Calculated properties

| Compound | Space group | Case | Functional | Remark | Result | lab value |
|---|---|---|---|---|---|---|
| tetragonal NbO6Sr2Zr | P4/mmm, #123 | cell parameters taken from Sr2ZrVO6 | optB86b-vdW+U | - | density of states at the Fermi level 0.228 states/eV per atom | - |
| rhombohedral BN2Sc | R3m, #160 | - | RPBE | - | calculated smallest direct gap 2.720 eV | - |
| orthorhombic Al6As6GaSb | Imm2, #44 | - | GFN1-xTB (tight binding) | without LO-TO splitting | top optical phonon 386 cm⁻¹ | - |
| AgReO4 | I41/a | - | HSE06@PBE | - | calculated band gap 4.29 eV | - |
| cubic CeOSe | F-43m, #216 | - | MACE-MPA-0 (machine-learned potential) | - | volume 21.5 Å³ per atom | - |
| cubic Ge2O6TiZr | Fm-3m, #225 | - | DFT-PBEsol | - | lowest optical phonon at the zone centre (negative if imaginary) -258.6 cm⁻¹; mean electronic relative permittivity 9.100; long-wavelength refractive index (mean over directions) 3.017; birefringence (extraordinary less ordinary index) 0.000 | - |
| orthorhombic Mo2Si6Ta | C222, #21 | - | DFT-PBE | - | energy of formation -0.45 eV per atom | - |
| InP | - | - | DFT-PBE | - | volume 26.4 Å³ per atom | volume = 25.27 Å³/atom (diffraction) |
| hexagonal Co5Ge3Pd2Si | P-6m2, #187 | 6 GPa | DFT-PBE | - | density of states within about 0.4 eV of the Fermi level 0.829 states/eV per atom; spin polarisation near the Fermi level -30.34 %; largest spin moment on one atom 1.070 μB | - |
| rhombohedral Ga2O3 | R3m, #160 | - | SCAN | - | volume 10.2 Å³ per atom | Ga2O3 (C2/m): volume = 10.44 Å³/atom (273 K, diffraction) |
| hexagonal LiNbS2 | P-6m2, #187 | -1.5% biaxial strain parallel to (0001) | SevenNet-0 (machine-learned potential) | - | energy relative to the unstrained cell 2.295 meV/atom; mean in-plane stress, positive in tension -1.597 GPa | - |
| HfTi2NbN4 | Pmm2 | - | WC | - | density of states within about 0.2 eV of the Fermi level 0.399 states/eV per atom | - |
| β-quartz O2Si | - | 4 GPa | DFT-PBEsol | doubtful | hole mass (harmonic mean over directions) 2.965 m_e | - |
| cubic diamond (C) | - | - | GW (G₀W₀@PBE) | - | calculated band gap 5.52 eV | band gap = 5.4 eV (diamond, 0 K) |
| WMoS2Se2 | P-6m2 | - | rev-vdW-DF2 | - | lowest optical phonon at the zone centre (negative if imaginary) 25.46 cm⁻¹ | - |
| B2 FeTi | - | under biaxial strain of +3.6% in the (001) plane, other dimensions fixed | EAM (force field) | without LO-TO splitting | top optical phonon 240 cm⁻¹ | - |
| rhombohedral ordered Hg0.5Zn0.5Te | R3m, #160 | - | PET-MAD-S 1.6+D3(BJ) (machine-learned potential) | - | volume 31.3 Å³ per atom | - |
| trigonal Al2InN3 | P3m1, #156 | cell parameters taken from GaAl2N3 | DFT-PBE | - | mean distance to the nearest neighbour 1.864 Å; mean distance from the In site to its 4 nearest neighbours 2.049 Å | - |
| rhombohedral CoFe4Ni2 | R-3m, #166 | - | PET-OMat-S (machine-learned potential) | - | energy of formation 0.02 eV per atom | - |
| B-Gd2O3 | - | -3.6% biaxial strain parallel to (001) | DFT-r2SCAN | - | largest spin moment on one atom 6.751 μB | - |
| monoclinic ordered Ge0.125Si0.875C | Pm, #6 | - | DFT-r2SCAN | - | static permittivity 10.1 | - |
| GaAlAsSb | P3m1 | +1% biaxial strain in the (0001) plane | PBE+D4 | doubtful: the gap is so narrow that the bands may be inverted | hole mass (harmonic mean over directions) 0.127 m_e | - |
| B11 ZrAg | P4/nmm | - | DFT-PBEsol | - | volume 19.4 Å³ per atom | volume = 19.85 Å³/atom (diffraction) |
| orthorhombic AsIn4N3 | Amm2, #38 | -2% biaxial strain parallel to (010) | GFN1-xTB (tight binding) | - | volume 19.0 Å³ per atom | - |
| rhombohedral MoN3TaW | R3, #146 | -0.75% biaxial strain parallel to (0001) | optB88-vdW | - | volume 10.4 Å³ per atom | - |
| orthorhombic ordered Ge0.5Si0.5O2 | Cmmm, #65 | -1% biaxial strain parallel to (001) | DFT-PBEsol | - | lattice constant a 6.001 Å; lattice constant b 6.067 Å; lattice constant c 2.802 Å; density 5.362 g/cm³; mean distance to the nearest neighbour 1.799 Å; shortest distance from Si to its first shell of neighbours 1.778 Å | - |
| Ni3Sn3Bi | Cm | - | DFT-PBE | - | density 9.173 g/cm³; mean distance to the nearest neighbour 2.635 Å; lattice constant a 12.52 Å; lattice constant b 4.139 Å; lattice constant c 5.343 Å; β of the conventional cell 104.2 ° | - |
| hexagonal Be3La2Sb4 | P-6m2, #187 | - | PET-MAD-S 1.6 (machine-learned potential) | - | bulk modulus 48 GPa | - |
| trigonal ordered ReS1.5Se0.5 | P3m1, #156 | - | DFT-PBE | - | density of states at the Fermi level 0.950 states/eV per atom; largest spin moment on one atom 0.000 μB | - |
| orthorhombic PbS2Sn | Pmc21, #26 | - | vdW-DF-cx | - | calculated band gap 0.84 eV | PbS2Sn (Pnma): optical gap = 1.05 eV |
| rhombohedral AsClLaRb | R3m, #160 | - | PET-OMAD-S (machine-learned potential) | - | lowest optical phonon at the zone centre (negative if imaginary) 67.86 cm⁻¹ | - |
| Tl2Ga2SSe3 | P3m1 | - | DFT-HSE06 | doubtful: the step to a band edge, which was taken from another method's bands, may not hold here | calculated band gap 0.29 eV | - |